Calculated properties

| compound | space group | theory | remark | result | measured |
|---|---|---|---|---|---|
| WOCl4 | I4 | r2SCAN+D4 | - | E$_{form}$ -1.43 eV per atom | formation enthalpy -671 kJ/mol (298 K) |
| calcite CaCO3 | R-3c | MS2 | - | E$_{form}$ -2.30 eV per atom | formation enthalpy -1207.6 kJ/mol (298 K) |
| cubic perovskite CaO$_3$Zr | - | r2SCAN | - | atomic volume 13.9 A^3/atom | volume 12.99 Å³/atom (diffraction) |
| trigonal I$_3$Sb | - | revPBE | it relaxed far from the starting structure | theoretical minimum direct band gap 2.43 eV | band gap 2.2 eV |